Computed values

BaMn2P2 [I4/mmm, no. 139]
functional: BEEF-vdW
elastic constant C33: 83.8 GPa
elastic constant C44: 29.7 GPa
elastic constant C66: 42.1 GPa

YAB (yttrium aluminum borate)
functional: rVV10
elastic constant C33: 254 GPa
elastic constant C44: 68.9 GPa
elastic constant C66: 102 GPa
lab value: C33 = 270.9 GPa (295 K, ultrasonic pulse-echo), C44 = 74.9 GPa (295 K, ultrasonic pulse-echo)